First-principles data

## ErTaO₄ (space group I-4m2)
r²SCAN results
density of states within about 0.2 eV of the Fermi level: 0.880 states/eV per atom
spin polarisation near the Fermi level: -100 %
largest spin moment on one atom: 2.902 μB

## AlVSe4 (space group I-4)
PET-OMat-S (machine-learned potential) results
remark: without LO-TO splitting
highest zone-center phonon: 361 cm⁻¹

## CoAgCu (space group Imm2), at 3 GPa
DFT-LDA results
mean Fermi velocity: 2.251 10⁵ m/s
spin polarisation near the Fermi level: -77.37 %
largest spin moment on one atom: 1.620 μB

## Hf₃SiO₄ (space group Imm2)
PET-OMat-S (machine-learned potential) results
remark: without LO-TO splitting
highest zone-center phonon: 464 cm⁻¹

## CuNbO₃ (space group R-3)
r²SCAN results
remark: doubtful: it includes the strain energy of another functional's geometry
energy relative to the R-3c structure: 22.88 meV/atom

## NiAs-type MoN (space group P63/mmc)
GGA-PBE results
lattice constant a: 2.858 Å
lattice constant c: 5.678 Å
density: 9.089 g/cm³
mean distance to the nearest neighbour: 2.177 Å
shortest distance from Mo to its first shell of neighbours: 2.177 Å
longest distance from Mo to its first shell of neighbours: 2.177 Å
lab value: MoN (hexagonal): density = 9.18 g/cm³ (theoretical (full) density)

## TiNbCoAl₅ (space group P4/mmm)
GGA-PBE results
elastic constant C33: 220.3 GPa
elastic constant C44: 89.47 GPa
Poisson's ratio (Hill average): 0.248
longitudinal speed of sound in a polycrystal: 7.082 km/s
transverse speed of sound in a polycrystal: 4.102 km/s
elastic Debye temperature: 546.9 K

## VPtS2Se2 (space group P-3m1), +1.6% biaxial strain in the (0001) plane
PBE+D3(BJ) results
magnetic moment: 0.20 μB per atom

## Na₂HgO₂ (space group I4/mmm), +2.4% equibiaxial strain in (001)
PET-OMat-S (machine-learned potential) results
volume: 16.8 Å³ per atom
lab value: unstrained Na2HgO2 (I4/mmm): volume = 15.58 Å³/atom (diffraction)

## NbRu3O8 (space group Cmmm), -2% biaxial strain in the (100) plane
GGA-PBE results
remark: doubtful
energy relative to the unstrained cell: 16.49 meV/atom

## HfZrTi2O8 (space group Pm), +1.5% uniaxial strain along [010], other dimensions held
HSE06+D3(BJ) results
computed band gap: 4.22 eV

## Y₂O₂Te (space group I4/mmm)
SevenNet-l3i5+D3(BJ) (machine-learned potential) results
lowest optical phonon at the zone centre (negative if imaginary): 65.20 cm⁻¹

## Sr2LaRuO6 (space group R-3), +3% biaxial strain in the (11-20) plane
GGA-PBEsol results
remark: doubtful: the gap is so narrow that the bands may be inverted
hole mass (harmonic mean over directions): 2.835 m_e

## Zn₅S₃SeTe (space group Imm2), -1.5% equibiaxial strain in (001)
Stillinger-Weber (force field) results
energy relative to the unstrained cell: 3.935 meV/atom
mean in-plane stress, positive in tension: -1.884 GPa

## InAlS₃ (space group P6₃/mmc)
r²SCAN results
computed smallest direct gap: 1.581 eV

## HfTi₂NbN₄ (space group P4mm), -1.5% equibiaxial strain in (100)
GGA-PBEsol results
lattice constant c: 8.537 Å
density: 8.780 g/cm³
mean distance to the nearest neighbour: 2.081 Å
shortest distance from Ti to its first shell of neighbours: 2.004 Å
longest distance from Ti to its first shell of neighbours: 2.166 Å
strain normal to the (100) plane: 1.116 %

## CuGaBr4 (space group C2/m)
DFT-LDA results
remark: doubtful: it includes the strain energy of another functional's geometry
formation energy: -0.83 eV per atom

## Hf₂GeSiO₈ (space group Cmm2)
GLLB-SC results
hole mass (harmonic mean over directions): 2.112 m_e

## ScGaAl₂N₄ (space group Pm)
GGA-PBEsol results
electron effective mass: 0.31 electron masses

## HfPtSi (space group F-43m)
revPBE results
electron effective mass: 1.06 electron masses

## Gd₃Zn₄Ge₄ (space group Immm)
PBE+U results
formation energy: -0.47 eV per atom

## MgZnO2 (space group C2/m)
GGA-PBEsol results
volume: 9.5 Å³ per atom

## TiSn₃S₆Se₂ (space group Cm)
GGA-PBEsol results
volume: 23.1 Å³ per atom

## Sr₂TiRuO₆ (space group P4/mmm), +1.6% equibiaxial strain in (001)
GGA-PBEsol results
density of states within about 0.2 eV of the Fermi level: 0.390 states/eV per atom
energy relative to the unstrained cell: 6.926 meV/atom
mean in-plane stress, positive in tension: 6.001 GPa

## Mg4GeSiO8 (space group P3m1), +0.8% uniaxial strain along [0001]
GGA-PBEsol results
volume: 10.8 Å³ per atom

## V₄AlC₃ MAX phase, +3% equibiaxial strain in (0001)
CHGNet 0.3.0 (machine-learned potential) results
energy relative to the unstrained cell: 15.54 meV/atom
mean in-plane stress, positive in tension: 7.951 GPa

## VMn (space group Pm-3m)
DFT-LDA results
volume: 11.1 Å³ per atom
lab value: volume = 12.19 Å³/atom (diffraction)

## PtP₂ (space group C2/c)
r²SCAN results
mean distance from the Pt site to its 4 nearest neighbours: 2.334 Å

## IrCo₂PdSi₈ (space group P4/mmm)
MACE-MPA-0 (machine-learned potential) results
lowest optical phonon at the zone centre (negative if imaginary): 67.40 cm⁻¹

## Ir₅CoAl₆ (space group Cmmm)
GGA-PBEsol results
density of states within about 0.4 eV of the Fermi level: 0.262 states/eV per atom
spin polarisation near the Fermi level: 20.59 %
largest spin moment on one atom: 0.578 μB

## MnFe₂CuGe₂ (space group P3m1)
MACE-MPA-0 (machine-learned potential) results
elastic constant C44: 31.28 GPa

## Ge₃Si₅ (space group Cmm2), 4 GPa
GGA-PBE results
lowest optical phonon at the zone centre (negative if imaginary): 81.19 cm⁻¹